Computed values

- zirconium titanate [C2/m, no. 12], uniaxial [010] strain of +0.8%: PBEsol conduction-band effective mass 2.00 m0
- zinc oxide [P4_2/mmc, no. 131]: MACE-MPA-0 (machine-learned potential) volume per atom 12.3 Å³ per atom [lab value: ZnO (P63mc): volume = 11.90 Å³/atom (298 K, diffraction)]
- C1 Si9 [Cm, no. 8]: PBE formation energy per atom 0.11 eV/atom
- CoPtNi2Si4 [Pm], -2% biaxial strain in the (010) plane: PBE largest Co–ligand distance in the first coordination shell 2.814 Å, (010) out-of-plane strain 2.798 %
- Ge1 O2 Zn1 [P4mm, no. 99]: r²SCAN+rVV10 theoretical lowest direct bandgap 2.170 eV
- InGaS2 [R3m], +2% biaxial strain in the (0001) plane: MACE-MPA-0+D3(BJ) (machine-learned potential) lowest zone-center optical phonon frequency (negative if imaginary) 65.62 1/cm
- GaInPSb [R3m]: PBEsol formation energy per atom -0.17 eV/atom
- Ag2 Br1 I1 [C2/m, no. 12]: PBE+D3(BJ) mh* (harmonic average over directions) 0.549 m0
- Al2 In1 N4 Sc1 [Pm, no. 6], (100) plane strained biaxially by +1%: PBEsol volume per atom 12.5 Å³ per atom
- Si4C3Ge [Cm], +2.4% shear strain between [100] and [010]: PBE DOS within ~0.2 eV of EF 0.140 states/eV per atom, energy difference ΔE with respect to the unstrained lattice 2.249 meV per atom, shear stress τ 2.282 GPa
- O3 Pd1 Sr2 [Immm, no. 71], (001) plane strained biaxially by +3.6%: r2SCAN (remark: without LO-TO splitting) top zone-centre optical mode 568 1/cm
- Hf2 N1 Te1 [Pmm2, no. 25]: PBE a 3.262 Å, lattice constant b 3.401 Å, cell length c 6.485 Å, density 11.51 g cm⁻³, average nearest-neighbour interatomic distance 2.516 Å